Simulation summary

Calculations on trigonal PbRuTeO6(11-20) surface (space group P312, No. 149) (10.5 Å film) with PBEsol yield a calculated VBM–CBM gap of 0.00 eV.
With PBEsol+DMFT, we obtain for trigonal Ni9Ga3BC2 (space group P-3m1, No. 164) a calculated VBM–CBM gap of 0.00 eV.
Calculations on monoclinic SrCuMnSe3 (space group P21/m, No. 11) with r2SCAN yield a calculated VBM–CBM gap of 0.00 eV.
Calculations on rhombohedral CaPd2NiGa4(10-10) surface (space group R-3m, No. 166) (4.8 Å film) with r2SCAN yield a calculated VBM–CBM gap of 0.00 eV.
Calculations on rhombohedral GaAlSe3(11-20) surface (space group R3c, No. 161) (9.7 Å film) with GW (G0W0@r2SCAN) (remark: doubtful: the cells may differ in a second way, such as a distortion that only some of them made, so their differences needn't come from the stated change) yield a calculated VBM–CBM gap of 3.07 eV.
When bulk Zr2Si (tetragonal, I4/mcm) is measured, the band gap is 0 eV (metallic, no gap). With HSEsol, we obtain for hexagonal Zr2Si(10-10) surface (space group P-62m, No. 189) (6.3 Å film) a calculated VBM–CBM gap of 0.00 eV.
With optB88-vdW, we obtain for rhombohedral YHfN2(11-20) surface (space group R-3m, No. 166) (6.5 Å film) a calculated VBM–CBM gap of 0.00 eV.
With r2SCAN, we obtain for monoclinic Mg2CdSc6In3 (space group C2/m, No. 12) a calculated VBM–CBM gap of 0.00 eV.
Calculations on monoclinic Ta6WC7(100) surface (space group C2/m, No. 12) (9.8 Å film) with HSE06 yield a calculated VBM–CBM gap of 0.00 eV.
With r2SCAN+D3(BJ), we obtain for monoclinic CuBiO2(010) surface (space group C2/m, No. 12) (9.0 Å film) a calculated VBM–CBM gap of 0.94 eV.
Calculations on monoclinic Hf2PtSe4Te2 (space group Cm, No. 8) with vdW-DF3-opt2 yield a calculated VBM–CBM gap of 0.18 eV.
Calculations on orthorhombic WV2IrO8(010) surface (space group Imm2, No. 44) (9.9 Å film) with EV93 yield a calculated VBM–CBM gap of 0.00 eV.
With HSE12s, we obtain for a (001) film of LuSn2 (about 8 Å thick, with Y for the outermost Lu) a calculated VBM–CBM gap of 0.00 eV.
With MS-PBEl, we obtain for orthorhombic Fr2MgS2 (space group Ibam, No. 72) a calculated VBM–CBM gap of 2.78 eV.
With r2SCAN, we obtain for TlHfS2F (space group P21/m) a calculated VBM–CBM gap of 1.71 eV.
Calculations on Al3PAs2 (space group P63mc) with HSE06 yield a calculated VBM–CBM gap of 2.32 eV.
With HSE06, we obtain for tetragonal WAl(110) surface (space group P4/nmm, No. 129) (11.5 Å film) a calculated VBM–CBM gap of 0.00 eV.
Calculations on the (10-10) surface of KFeMo2O8 (space group P-3m1) (4.9 Å film) with PBEsol+DMFT yield a calculated VBM–CBM gap of 0.00 eV.
Measurements on GaAlO3 (alloy, R-3c) find a band gap of 6.45 eV (film, XPS energy-loss onset). With B1WC, we obtain for GaAlO3 (space group R3c) a calculated VBM–CBM gap of 5.73 eV.
With HSE06, we obtain for tetragonal RuPt(110) surface (space group P4/nmm, No. 129) (5.7 Å film) a calculated VBM–CBM gap of 0.00 eV.
With HSE06, we obtain for tetragonal Y5CuTe4 (space group I4/m, No. 87) a calculated VBM–CBM gap of 0.00 eV.
With r2SCAN-L, we obtain for orthorhombic CoAl6 (space group Fmmm, No. 69) a calculated VBM–CBM gap of 0.00 eV.
Calculations on the (100) surface plane of zhangpeishanite (BaFCl) (10.9 Å film) with HSE06 yield a calculated VBM–CBM gap of 6.01 eV.
Calculations on monoclinic Bi3AsS3(010) surface (space group P21/m, No. 11) (8.2 Å film) with HISS yield a calculated VBM–CBM gap of 1.11 eV.
With HSE06, we obtain for dittmarite-type KH2NiPO5(100) surface (8.3 Å film) a calculated VBM–CBM gap of 4.36 eV.
With PBEsol, we obtain for tetragonal Ir8Pt(101) surface (space group I4/mmm, No. 139) (6.9 Å film) a calculated VBM–CBM gap of 0.00 eV.
Calculations on hexagonal Ba4GaGe7 (space group P-6m2, No. 187) with r2SCAN yield a calculated VBM–CBM gap of 0.00 eV.
With r2SCAN, we obtain for orthorhombic AgCu2Al(100) surface (space group Pmmn, No. 59) (6.4 Å film) a calculated VBM–CBM gap of 0.00 eV.
With TM, we obtain for CoIrSb2O8 (space group P-1) a calculated VBM–CBM gap of 0.00 eV.
Calculations on monoclinic InGaTeS (space group Pm, No. 6) with HSE06+D3(BJ) yield a calculated VBM–CBM gap of 1.06 eV.
With HISS, we obtain for tetragonal Sc4NiCu3(110) surface (space group P4/mmm, No. 123) (11.2 Å film) a calculated VBM–CBM gap of 0.00 eV.
With PBEsol, we obtain for tetragonal HfZr3NbN5(110) surface (space group I4mm, No. 107) (4.5 Å film) a calculated VBM–CBM gap of 0.00 eV.